DFT results

crystal	symmetry	measured	functional	result
NaNiTiCl7	C2/m	-	DFT-PBE	formation energy -1.31 eV per atom
La6C2Cl7	C2/m	-	r²SCAN+rVV10	crystallographic density Dx 4.53 g/cm^3; formation energy with respect to competing phases 58 meV per atom; cohesive energy 5.28 eV per atom; total DOS at the Fermi energy 0.34 per eV per atom
NiCoO2F	P-1	-	r²SCAN+rVV10	maximum local magnetic moment 1.55 Bohr magnetons; saturation magnetic polarisation Js 0.00 T; energetic preference for ferromagnetism over the lowest-lying alternative ordering -37 meV per magnetic atom
Ba4CrO5	Cmcm	-	r²SCAN+U+rVV10	formation energy -2.68 eV per atom
Cs2SO4	C2/m	-	DFT-PBE	magnetic moment 0.00 μ_B/atom
RbCuF4	P42/m	-	PBE0	volume per atom 28.5 Å^3/atom
sodium strontium arsenide (NaSrAs)	P-62m	-	DD-r²SCANH with spin-orbit coupling	DD-r²SCANH direct–fundamental gap difference Eg,dir − Eg 0.00 eV
Li3Tl2	R-3m	-	the RPA on formation and cohesion (on PBEsol's orbitals)	compound formation energy from RPA total energies -0.24 eV per atom; cohesive energy in the random-phase approximation 1.97 eV per atom
sodium rhodium oxide (Na5RhO4)	C2/m	-	DFT-r2SCAN	volume per atom 14.2 Å^3/atom
sodium holmium telluride (Na5HoTe4)	I41/amd	-	DFT-PBE	volume per atom 37.2 Å^3/atom
sodium lutetium oxide (NaLuO2)	R-3m	-	DFT-r2SCAN	volume per atom 13.1 Å^3/atom
CsAgCl2	I4/mcm	CsAgCl2 (Cmcm): volume = 29.84 Å³/atom (diffraction)	DFT-r2SCAN	volume per atom 33.8 Å^3/atom